| compound | symmetry | system | measured | method | average volume per atom [Å³/atom] |
|---|---|---|---|---|---|
| cadmium selenide CdSe | P6_3/mmc | started as C2/m | CdSe (P63mc): volume = 28.05 Å³/atom (diffraction) | SCAN+rVV10 | 27.1 |
| Ba-Ag-Pd compound BaAg2Pd | Cmcm | -0.8% biaxial strain in the (100) plane | - | SG4 | 23.6 |